BaSrBi(0 1 0) slab (Imm2), film thickness 5.3 Å by PBEsol → calculated bandgap energy 0.00 eV
SnPtSe$_4$ (P2/m), 2D sheet, 2-layer stack by WC → IP 5.26 eV
orthorhombic ruthenium diboride, Co substituting for Ru, 1 of 16 replaced by PBEsol → density of states within about 0.4 eV of the Fermi energy 0.268 states/eV per atom
Sn2GeSeTe2 (P3m1), (11-20) surface, 6.5 Å film by PBEsol → IP 4.71 eV
Hf$_2$TiSnS$_4$Se$_4$ (Cm) by LDA → calculated bandgap energy 0.00 eV
Sn2SiGeO8 (Immm), neutral Sn vacancy, 24-atom cell by LAK (remark: doubtful) → total magnetization of the cell 4 Bohr magnetons, max. atomic spin moment m$_s$ 0.606 Bohr magnetons
MgHgSeTe (P3m1) by r²SCANh → calculated largest energy gap near the Fermi level 0.816 eV, calculated HOMO-LUMO energy gap ΔE$_{HL}$ 0.816 eV
A15 niobium-germanium, Ga substituting for Ge, 1 of 8 replaced by r²SCAN → energy of substitution 0.42 eV
HfZrW2O10 (P1) by LDA → CBM effective mass 1.23 m_0
Nb (Im-3m), (311) surface, 4.5 Å film by PBEsol → surface formation energy 2.69 J/m^2 [measured: Nb (Im-3m): mean surface energy 2.21 J/m² (at melting point, in vacuum, zero creep)]
ZrPtSe$_3$Te (Cm), 2D sheet, 1L by rev-vdW-DF2 (remark: doubtful) → work function φ 4.61 eV
Hf$_4$TiC$_2$N$_3$ (Cm), neutral Ti-on-Hf antisite (site 1 of 4), 30-atom simulation cell by r²SCAN → mean outward relaxation of the nearest neighbours around the defect -0.047 angstrom, maximum atomic displacement in the host lattice 0.154 angstrom
indium(I) chloride(0 0 1) slab (Cmcm), film thickness 9.0 Å by r²SCAN → surface formation energy 0.13 J/m^2
B3 aluminum arsenide(1 1 0) slab, film thickness 12.2 Å by PBEsol → IP 5.38 eV [measured: AlAs (F-43m): ionisation energy 6 eV]
NbWO$_4$(1 0 0) slab (Cmmm), film thickness 3.5 Å by r²SCAN → density of states within about 0.2 eV of the Fermi energy 0.544 states/eV per atom
α-LiGaO2 (R-3m), (11-20) surface, 8.7 Å film by HSE06@PBE → electron affinity (EA) 2.99 eV
YSc$_4$N$_5$ (R$\bar{3}$m), neutral N-site vacancy (site 2 of 3), 30-atom simulation cell by PBEsol → mean outward relaxation of the nearest neighbours around the defect 0.114 angstrom, maximum atomic displacement in the host lattice 0.115 angstrom
B4SbP3 (P-43m) by PBE → mean atomic volume 13.2 Å^3/atom
diamond-cubic Ge (Fd-3m) by PBE → mean atomic volume 24.0 Å^3/atom [measured: volume 22.63 Å³/atom (298 K, diffraction)]
TiMoN (I41md), (110) surface, 7.4 Å film by r²SCAN+rVV10 → work function φ 3.57 eV
MnNbAs2, (10-10) film, about 9 Å thick, with Sn for the outermost As by PBEsol → density of states within about 0.2 eV of the Fermi energy 0.858 states/eV per atom, spin polarisation in the vicinity of the Fermi level -18.17 %, max. atomic spin moment m$_s$ 3.230 Bohr magnetons
beta-bismuth monoiodide, S substituting for I (site 2 of 2), 1 of 12 replaced by MACE-MPA-0+D3(BJ) (machine-learned potential) → energy of substitution 0.70 eV
silicon carbide(11$\bar{2}$0) slab (P$\bar{6}$m2), film thickness 7.7 Å by PBEsol → calculated smallest valence-to-conduction band gap at the same k-point 1.021 eV [measured: bulk SiC (3C, F-43m): smallest direct gap 6.0 eV (298 K)]
TiWAl$_4$(0 1 0) slab (Amm2), film thickness 7.7 Å by PBE → work function φ 4.34 eV